DFT results

At the DFT-PBEsol level, TiP-type ZrAs in P63/mmc (+2.4% isotropic strain within the (0001) plane) shows an out-of-plane strain ε⊥ for the (0001) orientation of -2.160 %. At the DFT-PBEsol level, ordered CdS0.5Se0.5 in P-6m2 shows a Voigt–Reuss–Hill shear modulus of 12.78 GPa, a VRH Young's modulus of 36.30 GPa, a polycrystalline Poisson's ratio ν (Hill average) of 0.420, an isotropic aggregate VP of 3.775 km s⁻¹, a polycrystalline transverse sound velocity of 1.400 km s⁻¹ and an elastic Debye temperature θD of 170.5 K. According to DFT-PBEsol, ordered Cs1.5Rb0.5PdC2 in Cm has a Voigt–Reuss–Hill shear modulus of 13.34 GPa, a VRH Young's modulus of 35.29 GPa, a highest zone-center phonon frequency of the computed cell of 1826 cm^-1, a formation energy referenced to the P-3m1 phases of Rb2PdC2 and Cs2PdC2 of 2.794 meV/atom, a polycrystalline Poisson's ratio ν (Hill average) of 0.323 and an isotropic aggregate VP of 3.382 km s⁻¹. According to DFT-PBEsol, purple plague (AuAl2) in Fm-3m (at p = 10 GPa) has a resistivity ρ at 300 K of 5.2 μΩ-cm. Experiment gives AuAl2 (Fm-3m) at ambient pressure a resistivity of 8 μΩ cm. At the PET-OMat-S (machine-learned potential) level, B1 SrSe (+3% biaxial strain parallel to (001), zero out-of-plane strain) shows a strain-induced change in total energy of 16.70 meV/atom and an avg. in-plane stress (+ = tension) of 2.643 GPa. At the HSE06@PBE level, Ca3BN3 in P4/mmm (-1.2% isotropic strain within the (001) plane) shows a calculated minimum direct band gap of 1.631 eV. According to DFT-PBE, B3 ZnO (at p = 6 GPa) has a cell volume per atom of 11.9 A^3/atom. As measured, ZnO (P63mc) at ambient pressure has a volume of 11.80 Å³/atom (diffraction). According to DFT-PBE, YCu in Pm-3m has a B0 of 70 GPa. As measured, YCu (Pm-3m) has a bulk modulus of 70.1 GPa (single crystal, from measured single-crystal elastic constants). At the DFT-PBEsol level, LiAu5 in F-43m shows a B0 of 121 GPa. According to MACE-MPA-0 (machine-learned potential), BN in F-43m (+0.5% isotropic strain within the (001) plane) has a strain-induced change in total energy of 0.705 meV/atom and an avg. in-plane stress (+ = tension) of 3.890 GPa. According to DFT-PBEsol, rock salt HfC in Fm-3m (at p = 4 GPa) has a cell volume per atom of 12.0 A^3/atom. At the GFN1-xTB (tight binding) level, GeSiC2 in P-4m2 (+1% biaxial strain in the (100) plane) shows a cell volume per atom of 11.9 A^3/atom. According to DFT-PBEsol, B2 TiOs has a cell volume per atom of 14.3 A^3/atom. As measured, it has a volume of 14.61 Å³/atom (diffraction). According to HSE06@PBE, BAl2PAs2 in P3m1 has a calculated minimum direct band gap of 1.401 eV. According to DFT-PBE, cubic perovskite KVF3 (remark: not the ground state) has a magnetic moment of 0.60 μ_B/atom. At the DFT-r2SCAN level, AlCu in R-3m shows a resistivity ρ at 300 K of 5.5 μΩ-cm. Experiment gives AlCu (C2/m) a resistivity of 11.4 μΩ cm.